{"formula": "germanium(II) fluoride", "sg": "#19", "xc": "r2SCAN+D4", "volume [Å³/atom]": 15.6, "experimental value": "volume 16.73 Å³/atom (diffraction)"}
{"formula": "Ti2H5", "sg": "#166", "xc": "PBEsol", "energy of formation [eV/atom]": -0.45}